| compound | space group | case | method | remark | result | measured |
|---|---|---|---|---|---|---|
| rutile germanium(IV) oxide | - | under biaxial strain of -0.5% in the (001) plane | DFT-PBEsol | - | static dielectric constant 14 | unstrained GeO2 (P42/mnm): static permittivity 14.5 (single crystal, in the basal plane, infrared reflectance) |
| Cu2PbTiSe4 | I-4 | - | DFT (LDA) | - | calculated direct gap E_g,dir 0.726 eV | - |
| calcium titanium trioxide | Pm-3m | keeping the SrTiO3 lattice | DFT-PBE | without LO-TO splitting | highest Γ-point phonon frequency 513 cm^-1 | - |
| PbCuOF | P4/nmm | - | SevenNet-0 (machine-learned potential) | - | volume 14 Å^3/atom | - |
| ordered ZnS0.625Se0.375 | P3m1 | under biaxial strain of +1% in the (0001) plane | DFT-PBEsol | - | relative change in the (0001) interplanar spacing -0.631 % | - |
| ordered W0.5Mo0.5Se0.5Te1.5 | P3m1 | - | vdW-DF-cx | doubtful: it includes the strain energy of another functional's geometry | E_form -0.2 eV per atom | - |
| TiMoN2 | P-6m2 | uniaxially strained by +2.4% along [1-100] | PET-OMat-S (machine-learned potential) | - | volume 10 Å^3/atom | - |
| Ti8Al4CN3 | P2/m | under biaxial strain of +3% in the (001) plane | DFT-PBEsol | doubtful: the average over energy may be far from the value at the Fermi level itself, and can even change the other way | DOS near E_F (about ±0.4 eV) 0.458 states/eV per atom | - |
| WHfSe2Te2 | P-6m2 | - | SCAN | doubtful: it includes the strain energy of another functional's geometry | E_form -0.5 eV per atom | - |
| Ni2InBi | Immm | - | DFT-PBE | - | crystallographic density D_x 10.32 g/cm³; nearest-neighbor distance averaged over all atoms 2.787 Å; cell length a 4.542 Å; cell length b 4.764 Å; lattice parameter c 6.558 Å; mean distance d_avg of the 14 nearest atoms from the Bi site 3.036 Å | - |
| CdPbSSe | R3m | +0.5% biaxial strain in the (11-20) plane | DFT-PBEsol | - | directional harmonic mean hole mass ⟨1/m_h*⟩⁻¹ 0.416 m₀; strain energy E_s 0.278 meV/atom; mean in-plane stress σ_∥ (positive = tensile) 0.473 GPa | - |
| disilicon dinitride oxide | Cmc2_1 | under biaxial strain of +1% in the (001) plane | HSE06@PBE | - | calculated bandgap energy 6.4 eV | - |
| PtNi3 | C2/m | uniaxially strained by -0.5% along [001] | DFT-PBE | - | d_max from Ni to its first coordination shell 2.649 Å; mean strain normal to the load axis 0.154 % | - |
| ordered Ga0.5Al0.5As | Cm | uniaxial strain ∥ [100]: +1.5%, transverse dimensions constant | HSE06@PBE | - | calculated bandgap energy 1.7 eV | - |
| Sr3BPO3 | P6_3/mmc | - | hybrid DFT (HSE06) | - | calculated bandgap energy 3.0 eV | - |
| Sc2PbZrO6 | Pmn2_1 | uniaxially strained by +1.5% along [100] | DFT-PBE | - | cell length a 8.104 Å; cell length b 5.810 Å; lattice parameter c 5.489 Å; crystallographic density D_x 6.223 g/cm³; nearest-neighbor distance averaged over all atoms 2.133 Å; minimum first-shell coordination distance d_min of O 2.064 Å | - |
| tetragonal lead(II) titanate | P4mm | uniaxially strained by +0.75% along [110] | DFT-PBE | - | mean strain normal to the load axis -0.399 % | - |
| Sr2RuPbO6 | P4/mmm | - | DFT-PBEsol | doubtful | largest atomic spin magnetic moment 1.661 μB | - |
| HfSSe | P-3m1 | ordered P-3m1 structure with 25% unlike-atom pairs | DFT (r2SCAN) | - | calculated bandgap energy 0.9 eV | - |
| SnSi4C5 | P3m1 | +3% uniaxial strain along [11-20] | DFT-PBEsol | - | cell length a 3.182 Å; lattice parameter c 13.03 Å; crystallographic density D_x 4.156 g/cm³; nearest-neighbor distance averaged over all atoms 1.905 Å; minimum first-shell coordination distance d_min of C 1.848 Å; d_max from C to its first coordination shell 2.061 Å | - |
| lanthanum yttriate | P3m1 | under biaxial strain of +1% in the (0001) plane | TPSS | - | calculated direct gap E_g,dir 4.550 eV | - |
| ordered TaGe0.5Sn0.5 | P3m1 | - | DFT-PBEsol | - | volume 22 Å^3/atom | - |
| TiTaCSi | R3m | - | MACE-MPA-0 (machine-learned potential) | - | volume 14 Å^3/atom | - |
| RuPd2Ni3Si3 | Amm2 | under biaxial strain of +3% in the (001) plane | SevenNet-l3i5 (machine-learned potential) | - | strain energy E_s 14.40 meV/atom; mean in-plane stress σ_∥ (positive = tensile) 6.013 GPa | - |
| LaSO | Cmce | under biaxial strain of -0.75% in the (001) plane | DFT (r2SCAN) | - | strain energy E_s 1.232 meV/atom; mean in-plane stress σ_∥ (positive = tensile) -1.282 GPa | - |
| SnSiO4 | Cmmm | -0.5% uniaxial strain along [100] | DFT-PBE | - | strain energy E_s 0.362 meV/atom; tension-positive uniaxial stress -1.906 GPa | - |
| K2PtC2 | P-3m1 | - | HSE06@PBE | - | calculated direct gap E_g,dir 1.695 eV | - |
| Hf2ZrTiS8 | P2/m | +1.5% uniaxial strain along [010] | PBE+D3(BJ) | - | frequency of the lowest Γ-point optical mode (negative values denote imaginary frequencies) 15.88 cm^-1 | - |
| InGa5N6 | P31m | - | DFT-PBEsol | - | cell length a 5.613 Å; lattice parameter c 5.264 Å; crystallographic density D_x 6.328 g/cm³; nearest-neighbor distance averaged over all atoms 1.958 Å; minimum first-shell coordination distance d_min of Ga 1.926 Å; d_max from Ga to its first coordination shell 1.973 Å | - |
| SnPb2S3 | I4/mmm | uniaxially strained by +1.5% along [001] | DFT-PBE | - | volume 27 Å^3/atom | - |
| IrCuSbAs | P3m1 | keeping the CoCuSbAs lattice | DFT-PBEsol | - | DOS near E_F (about ±0.2 eV) 0.571 states/eV per atom; Fermi velocity averaged over the Fermi surface 5.784 10⁵ m/s | - |
| ordered In0.5Al0.5P0.75As0.25 | R3m | under biaxial strain of -3.6% in the (0001) plane | GFN1-xTB (tight binding) | - | volume 23 Å^3/atom | - |